Simulation summary

CoIr$_4$Fe$_3$ (#139)
functional: v2-sregTM
remark: doubtful
density of states N(E) averaged over approximately E$_F$ ± 0.4 eV: 1.099 states/eV per atom
spin polarisation near the Fermi level: 4.17 %
max. atomic spin moment m$_s$: 2.392 μB

Pb$_5$Si$_4$C$_3$ (#6)
functional: DFT (r2SCAN)
density of states N(E) averaged over approximately E$_F$ ± 0.4 eV: 0.252 states/eV per atom

Ca$_4$As$_2$HBr (#160), ordered, space group R3m, 30% unlike pairs
functional: BEEF-vdW
density of states N(E) averaged over approximately E$_F$ ± 0.4 eV: 0.409 states/eV per atom

Ta$_4$MoSSe$_9$ (#160), +2.4% (0001) biaxial strain
functional: r²SCAN+rVV10
density of states N(E) averaged over approximately E$_F$ ± 0.4 eV: 0.535 states/eV per atom
strain energy per atom: 17.02 meV atom⁻¹
mean in-plane stress σ$_∥$ (positive = tensile): 5.074 GPa

Mo$_4$CoNi$_3$Si$_4$ (#6)
functional: DFT (PBEsol)
density of states N(E) averaged over approximately E$_F$ ± 0.4 eV: 0.766 states/eV per atom

TiFe$_2$In (#123), parallel spin configuration
functional: TM
density of states N(E) averaged over approximately E$_F$ ± 0.4 eV: 0.931 states/eV per atom
spin polarisation near the Fermi level: -53.68 %
max. atomic spin moment m$_s$: 0.504 μB

Hf$_3$Fe$_2$Ni (#139), ordered, space group I4/mmm, 56% unlike pairs
functional: vdW-DF3-opt1
density of states N(E) averaged over approximately E$_F$ ± 0.4 eV: 0.754 states/eV per atom
energy per atom referenced to the P4/mmm atomic arrangement: 1.864 meV atom⁻¹

VSn$_4$ (#121), -1% strain applied along the [100] axis
functional: DFT (PBEsol)
density of states N(E) averaged over approximately E$_F$ ± 0.4 eV: 0.626 states/eV per atom
strain energy per atom: 0.577 meV atom⁻¹
applied uniaxial stress (σ > 0 for tension): -0.443 GPa

Rh$_{10}$TiGe$_5$ (#6)
functional: hybrid DFT (HSE06)
density of states N(E) averaged over approximately E$_F$ ± 0.4 eV: 0.335 states/eV per atom

Ti3Au3Zn3Al2Ga (P-1)
functional: r²SCAN+SOC
density of states N(E) averaged over approximately E$_F$ ± 0.4 eV: 0.550 states/eV per atom

Co$_6$Ni$_2$SiGe$_3$ (#156)
functional: DFT (PBEsol)
density of states N(E) averaged over approximately E$_F$ ± 0.4 eV: 0.990 states/eV per atom
spin polarisation near the Fermi level: -1.26 %
max. atomic spin moment m$_s$: 0.064 μB

PbTaO$_3$ (#221)
functional: MS0
density of states N(E) averaged over approximately E$_F$ ± 0.4 eV: 0.392 states/eV per atom

MnNi2In3 (P4/mmm), at 6 GPa
functional: DFT (PBEsol)
density of states N(E) averaged over approximately E$_F$ ± 0.4 eV: 0.528 states/eV per atom
max. atomic spin moment m$_s$: 3.025 μB

Pd$_7$AuIn$_4$ (#187)
functional: DFT (r2SCAN)
density of states N(E) averaged over approximately E$_F$ ± 0.4 eV: 0.345 states/eV per atom

MnAl12 (Im-3), at 5 GPa
functional: LAK
density of states N(E) averaged over approximately E$_F$ ± 0.4 eV: 0.235 states/eV per atom

Au$_9$InSn$_2$ (#187), biaxially strained by +3% in the (0001) plane, cell otherwise fixed
functional: DFT (r2SCAN)
density of states N(E) averaged over approximately E$_F$ ± 0.4 eV: 0.345 states/eV per atom
mean in-plane stress σ$_∥$ (positive = tensile): 4.301 GPa

GeIn$_4$STe$_6$ (#164), -3% (0001) biaxial strain
functional: WC
density of states N(E) averaged over approximately E$_F$ ± 0.4 eV: 0.336 states/eV per atom

Sr$_2$CuMnO$_3$Se (#129)
functional: vdW-DF-C09
density of states N(E) averaged over approximately E$_F$ ± 0.4 eV: 0.221 states/eV per atom
spin polarisation near the Fermi level: 68.78 %
max. atomic spin moment m$_s$: 3.477 μB
lab value: ordered moment = 3.76 μB (for Mn, neutron powder diffraction)

W$_3$AgO$_8$ (#12)
functional: DFT (r2SCAN)
density of states N(E) averaged over approximately E$_F$ ± 0.4 eV: 0.303 states/eV per atom

PdPt$_3$Sn$_8$ (#221)
functional: DFT (r2SCAN)
remark: doubtful
density of states N(E) averaged over approximately E$_F$ ± 0.4 eV: 0.398 states/eV per atom

Sr$_2$Cr$_3$As$_2$O$_2$ (#139), spin-unpolarized
functional: vdW-DF-cx
density of states N(E) averaged over approximately E$_F$ ± 0.4 eV: 1.008 states/eV per atom

Zr$_4$Ta$_4$TeSe$_3$ (#107)
functional: BEEF-vdW
density of states N(E) averaged over approximately E$_F$ ± 0.4 eV: 0.657 states/eV per atom

HgInGa4Se8 (P-42m), +1% biaxial strain in the (001) plane, other dimensions held
functional: DFT (r2SCAN)
density of states N(E) averaged over approximately E$_F$ ± 0.4 eV: 0.261 states/eV per atom
strain energy per atom: 1.186 meV atom⁻¹
mean in-plane stress σ$_∥$ (positive = tensile): 0.823 GPa

AmAs (#166)
functional: hybrid DFT (HSE06)
remark: not the ground state
density of states N(E) averaged over approximately E$_F$ ± 0.4 eV: 0.785 states/eV per atom
max. atomic spin moment m$_s$: 6.177 μB

ordered Sn$_{0.375}$Si$_{0.625}$C (#156), under 0.5 GPa
functional: hybrid DFT (HSE06)
density of states N(E) averaged over approximately E$_F$ ± 0.4 eV: 0.134 states/eV per atom

BaCuMnS$_3$ (#11)
functional: DFT (PBEsol)
density of states N(E) averaged over approximately E$_F$ ± 0.4 eV: 0.369 states/eV per atom
spin polarisation near the Fermi level: 73.23 %
max. atomic spin moment m$_s$: 3.583 μB

Zr$_2$FePd (#123), 120° spin spiral
functional: DFT (PBEsol)
density of states N(E) averaged over approximately E$_F$ ± 0.4 eV: 1.048 states/eV per atom

CrCo$_2$ (#62)
functional: hybrid DFT (HSE06)
density of states N(E) averaged over approximately E$_F$ ± 0.4 eV: 0.502 states/eV per atom

Nb$_4$Mn$_4$Ni$_4$Zn$_3$Ga (#215)
functional: DFT (PBEsol)
density of states N(E) averaged over approximately E$_F$ ± 0.4 eV: 0.853 states/eV per atom
Hill shear modulus: 57.07 GPa
polycrystalline Young's modulus (Hill): 156.8 GPa
C$_{11}$: 243.6 GPa
C$_{12}$: 187.5 GPa
C$_{44}$: 91.49 GPa

Sc3CrHf3N8 (R-3m)
functional: hybrid DFT (HSE06)
density of states N(E) averaged over approximately E$_F$ ± 0.4 eV: 0.087 states/eV per atom
spin polarisation near the Fermi level: 81.81 %
max. atomic spin moment m$_s$: 2.734 μB

W5Mo7 (P2/m)
functional: WC
remark: doubtful
density of states N(E) averaged over approximately E$_F$ ± 0.4 eV: 0.564 states/eV per atom

La$_2$CoIn$_8$ (#123)
functional: DFT (PBEsol)
density of states N(E) averaged over approximately E$_F$ ± 0.4 eV: 0.468 states/eV per atom